Comparing methods with experiment: volume

CuC2O2N2H10Cl2 (P-1): expt.: 9.59 Å³/atom (150 K, diffraction) | calculated: r2SCAN+rVV10 9.18 Å³/atom
C2H6ON2 (P21/c): expt.: 8.90 Å³/atom (223 K, diffraction); 8.20 Å³/atom (100 K, diffraction) | calculated: r2SCAN+rVV10 7.65 Å³/atom
C5H4O3 (P21/c): expt.: 9.97 Å³/atom (120 K, diffraction) | calculated: rVV10 9.604 Å³/atom; r2SCAN+rVV10 9.42 Å³/atom; r2SCAN+D3(BJ) 9.584 Å³/atom; HSE06+D3 9.862 Å³/atom; r2SCAN+D4 9.645 Å³/atom
hilgardite-type Ba2B5O9Cl: expt.: 13.24 Å³/atom (293 K, diffraction) | calculated: r2SCAN 13.31 Å³/atom
GdCuS2 (P21/c): expt.: 18.79 Å³/atom (diffraction) | calculated: PBEsol 18.15 Å³/atom; r2SCAN 18.94 Å³/atom; PBE+U 19.23 Å³/atom; HSE06 19.09 Å³/atom; r2SCAN+rVV10 18.66 Å³/atom; r2SCAN+D3 18.55 Å³/atom; PBE 19.16 Å³/atom; MACE-MPA-0 (machine-learned potential) 19.2 Å³/atom
Cs3AsO4 (Pnma): expt.: 23.30 Å³/atom (diffraction) | calculated: r2SCAN+rVV10 22.85 Å³/atom; r2SCAN 23.54 Å³/atom
Ca4PtO6 (R-3c): expt.: 12.87 Å³/atom (296 K, diffraction) | calculated: PBEsol 12.62 Å³/atom; SevenNet-l3i5 (machine-learned potential) 13.22 Å³/atom; PBE 13.21 Å³/atom; r2SCAN 12.77 Å³/atom; r2SCAN+rVV10 12.62 Å³/atom
Tm2Cu(SO4)2(TeO3)2 (P-1): expt.: 13.17 Å³/atom (298 K, diffraction) | calculated: r2SCAN+U 13.01 Å³/atom; r2SCAN 12.99 Å³/atom